DFT results

## frankdicksonite (BaF2), -1% isotropic strain within the (001) plane
GGA-PBEsol results
remark: without LO-TO splitting
highest Γ-point phonon frequency: 251 cm⁻¹
observed: unstrained BaF2 (fluorite, Fm-3m): highest zone-centre phonon 240.9 cm⁻¹ (single crystal, 300 K, Raman spectroscopy)

## NaLiPdF6 in P312
SevenNet-0 (machine-learned potential) results
remark: without LO-TO splitting
highest Γ-point phonon frequency: 550 cm⁻¹

## Ti4NiCu in P4/mmm
PET-OMat-S (machine-learned potential) results
remark: without LO-TO splitting
highest Γ-point phonon frequency: 304 cm⁻¹

## KAgZnSeS in P-1
r²SCAN results
remark: without LO-TO splitting
highest Γ-point phonon frequency: 320 cm⁻¹

## Hf2MgN in Cmcm, on the lattice of Hf2ZnN
GGA-PBEsol results
remark: without LO-TO splitting
highest Γ-point phonon frequency: 602 cm⁻¹

## CaReBr5Cl in P1
r²SCAN+rVV10 results
remark: not the ground state; without LO-TO splitting
highest Γ-point phonon frequency: 292 cm⁻¹

## MgCd2S2Te in P3m1
GGA-PBEsol results
remark: without LO-TO splitting
highest Γ-point phonon frequency: 298 cm⁻¹

## MgHg4STe4 in I-4m2, external pressure of 3 GPa
GGA-PBEsol results
remark: without LO-TO splitting
highest Γ-point phonon frequency: 288 cm⁻¹

## HfPt3S8 in P-3m1, -1.5% isotropic strain within the (0001) plane
rVV10 results
remark: without LO-TO splitting
highest Γ-point phonon frequency: 329 cm⁻¹

## NiZrF6 in Fm-3m, -0.75% isotropic strain within the (001) plane
HSE06 results
remark: without LO-TO splitting
highest Γ-point phonon frequency: 682 cm⁻¹

## Ag2CO3 in P2_1/m, +0.75% isotropic strain within the (010) plane
r²SCAN results
remark: without LO-TO splitting
highest Γ-point phonon frequency: 1514 cm⁻¹

## rock-salt PbSe in Fm-3m, [111] axis strained uniaxially by -1.2%
HSE06 results
remark: without LO-TO splitting
highest Γ-point phonon frequency: 39 cm⁻¹
observed: unstrained PbSe (rock-salt, Fm-3m): zone-centre TO phonon 5.5 meV

## InAlN2 in P3m1, at 6 GPa
r²SCAN results
remark: without LO-TO splitting
highest Γ-point phonon frequency: 761 cm⁻¹

## AuCuHgSnS4 in I-4
PET-OMAD-S (machine-learned potential) results
remark: without LO-TO splitting
highest Γ-point phonon frequency: 314 cm⁻¹

## CuBC4N4 in P-43m, -4.5% uniaxial deformation along [001], cell otherwise fixed
HSEsol results
remark: without LO-TO splitting
highest Γ-point phonon frequency: 2413 cm⁻¹

## MgRhNi2C in P4/mmm
PET-OMat-S (machine-learned potential) results
remark: without LO-TO splitting
highest Γ-point phonon frequency: 526 cm⁻¹

## MgB2SeS3 in Cm, +1.5% isotropic strain within the (100) plane
HSE06 results
remark: without LO-TO splitting
highest Γ-point phonon frequency: 791 cm⁻¹

## MnNi2Al3 in P4/mmm
GGA-PBEsol results
remark: without LO-TO splitting
highest Γ-point phonon frequency: 359 cm⁻¹

## IrNiSi2 in Pmn2_1
GGA-PBEsol results
remark: without LO-TO splitting
highest Γ-point phonon frequency: 482 cm⁻¹

## PbSi4C in Imm2, [010] axis strained uniaxially by -2.4%
r²SCAN results
remark: doubtful: the k-mesh, or the interpolation on it, may be too coarse; without LO-TO splitting
highest Γ-point phonon frequency: 618 cm⁻¹

## Al3PAsSb in Cm, external pressure of 1.5 GPa
GGA-PBEsol results
remark: without LO-TO splitting
highest Γ-point phonon frequency: 425 cm⁻¹

## BaSrMg in Imma
PET-MAD-S 1.6 (machine-learned potential) results
remark: without LO-TO splitting
highest Γ-point phonon frequency: 170 cm⁻¹

## Sr2Rh in Fm-3m
GGA-PBEsol results
remark: without LO-TO splitting
highest Γ-point phonon frequency: 127 cm⁻¹

## Ga2O3 in Pbcn, +2% uniaxial strain along [001]
MACE-MPA-0 (machine-learned potential) results
remark: without LO-TO splitting
highest Γ-point phonon frequency: 660 cm⁻¹
observed: unstrained Ga2O3 (monoclinic beta, C2/m): highest zone-centre phonon 766.7 cm⁻¹ (single crystal, 300 K, Raman scattering)